DFT (r2SCAN) run on NdCu4Al8 in I4/mmm finished: E_form = -0.34 eV atom⁻¹
r2SCAN+rVV10 run on Pb3CdSe4 in R-3m finished: E_form = -0.66 eV atom⁻¹
hybrid DFT (HSE06) run on LiNO3 in R-3c finished: E_form = -0.95 eV atom⁻¹ [observed: formation enthalpy = -482.9 kJ/mol (298.15 K, National Bureau of Standards evaluation of thermochemical measurements)]
r2SCAN+rVV10 run on ScZn2Ge in P4/mmm finished: E_form = -0.45 eV atom⁻¹
hybrid DFT (HSE06) run on LiNiNbO4 in P4322 finished: E_form = -2.28 eV atom⁻¹
hybrid DFT (HSE06) run on GaTa3O9 in Pmma finished: E_form = -2.65 eV atom⁻¹
DFT (r2SCAN) run on Hf4TiN5 in R-3m finished: E_form = -1.88 eV atom⁻¹
r2SCAN+U+rVV10 run on monoclinic ZnWO4 finished: E_form = -2.10 eV atom⁻¹ [observed: formation enthalpy = -293 kcal/mol, or -2.12 eV/atom (298 K)]
DFT (r2SCAN) run on Au2Zn in I4/mmm finished: E_form = -0.17 eV atom⁻¹
r2SCAN+rVV10 run on Ge2Sb2S5 in P-3m1 finished: E_form = -0.22 eV atom⁻¹
DFT (r2SCAN) run on Sc5Se6 in C2/m finished: E_form = -1.94 eV atom⁻¹
r2SCANh run on wurtzite-stannite Cu2HgGeS4 in Pmn21 finished: E_form = -0.41 eV atom⁻¹